Calculated properties

| Compound | Space group | Case | Theory | Remark | Ionization energy [eV] | experimental value |
|---|---|---|---|---|---|---|
| Ba4SbTe2Br | I4/mmm | (100) surface, 6.9 Å film | DFT-PBEsol | - | 3.37 | - |
| CaOBr | - | Cl dopant on a Br site (ClBr) in a sheet, 1 in every 8 substituted | HISS | doubtful | 8.70 | - |
| scheelite scandium orthovanadate | - | (001) surface plane, 7.9 Å thick film | DFT-PBEsol | - | 7.78 | - |
| Mg2Cd3Se2Te3 | Cm | (010) surface, 8.9 Å film | DFT-HSE06 | - | 6.14 | - |
| gallium(II) selenide | - | 2D slab | DFT (LDA) | - | 5.71 | - |
| rhombohedral zinc(II) oxide | No. 160 | (11-20) surface plane, 6.4 Å thick film | DFT-HSE06 | - | 6.89 | ZnO (P63mc): ionisation energy = 7.92 eV |
| monoclinic LuHOSe | No. 11 | (100) surface plane, 15.2 Å thick film | DFT-PBEsol | - | 5.12 | - |
| Hf2PtS3Se3 | - | 2D slab | DFT-PBEsol | - | 5.54 | - |
| tetragonal Rb2HgO2 | No. 139 | (110) surface plane, 5.8 Å thick film | DFT-PBEsol | - | 3.73 | - |
| triclinic Si2Te2I | No. 2 | 2D slab, 1 layer thick | rVV10 | - | 4.99 | - |
| rhombohedral CsAcSSe | No. 160 | (11-20) surface plane, 4.5 Å thick film | DFT-r2SCAN | - | 4.73 | - |
| PbO | P63mc | sheet, 2 layers | DFT (LDA) | doubtful | 4.67 | - |
| tetragonal Zn2SnGeAs4 | No. 82 | (100) surface plane, 8.6 Å thick film | DFT-r2SCAN | - | 5.10 | - |
| ilmenite zinc tin trioxide | - | (11-20) surface plane, 5.3 Å thick film | DFT-PBEsol | - | 6.92 | - |
| AsSe2 | - | neutral As vacancy (VAs) in a sheet, simulation box of 30 atoms | DFT-HSE06 | doubtful: the k-mesh, or the interpolation on it, may be too coarse | 5.44 | - |
| tetragonal Rb2CuAuCl6 | No. 139 | (100) surface plane, 3.5 Å thick film | DFT-HSE06 | - | 6.48 | - |
| barium monoxide | - | (10-10)-cut slab, thickness ~8 Å, Sr replacing the outermost Ba atoms | HISS+SOC | - | 4.35 | - |
| ScTlGeCl6 | - | (11-20)-cut slab, ~10 Å thick, indexed on the ordered crystal's axes, outermost Cl replaced by I | N12-SX | - | 6.99 | - |
| orthorhombic EuHfS3 | No. 62 | (100) surface plane, 14.1 Å thick film | DFT-HSE06 | - | 5.33 | - |
| orthorhombic barium zinc oxysulfide | No. 29 | (100) surface plane, 15.6 Å thick film | DFT-HSE06 | - | 4.90 | - |
| B2CS | I-42d | (110) surface, 7.3 Å film | DFT-HSE06 | - | 5.47 | - |
| rhombohedral strontium tin oxide | No. 167 | (11-20) surface plane, 5.8 Å thick film | DFT-PBEsol | - | 5.62 | SrSnO3 (Pnma): ionisation energy = 7.923 eV (film, 11 nm, in situ UPS) |
| monoclinic InSbS4 | No. 10 | 2D slab, 1 layer thick | DFT (LDA) | - | 6.50 | - |
| monoclinic Pb3SnSe2Te2 | No. 8 | (010) surface plane, 6.6 Å thick film | DFT (LDA) | - | 4.78 | - |